Computed values

At the DFT-PBEsol level, La6Zn4AlGa (space group I4/mmm) shows a formation energy per atom of -0.3 eV per atom. According to DFT-r2SCAN, Ac1 Na2 S1 Te3 Y1 (space group Pm, monoclinic) has a static relative permittivity of 14. At the DFT-r2SCAN level, Al3 Ti1 (space group P-1, triclinic) shows a DOS near EF (about ±0.4 eV) of 0.430 states/eV per atom and a largest normal-mode wavenumber at the simulation cell's Brillouin-zone center of 374.0 1/cm. At the DFT-HSE06 level, O4 Sn3 Sr1 (space group P-62c, hexagonal) shows a calculated Eg (direct) of 2.391 eV. According to rVV10, Mo1 Nb1 S8 Ta2 (space group Pmm2, orthorhombic) has a lowest zone-center optical phonon frequency (negative if imaginary) of 20.09 1/cm. At the DD-RSH-CAM level, As1 Fe1 Se1 (space group P2_1/c, monoclinic) shows a calculated Eg of 0.7 eV. As measured, As1 Fe1 Se1 (P21/c) has a band gap of 0.6 eV (Arrhenius slope of resistivity). At the DFT-HSE06 level, Cu1 In2 Zr1 (space group P4/mmm, tetragonal) shows a formation energy per atom of -0.3 eV per atom. According to WC, trigonal BaSi2 (space group P-3m1) (+1.5% biaxial strain in the (0001) plane, other dimensions held) has a calculated Eg of 0.0 eV. In experiments on unstrained BaSi2 (Pnma), the band gap is 1.24 eV (diffuse reflectance).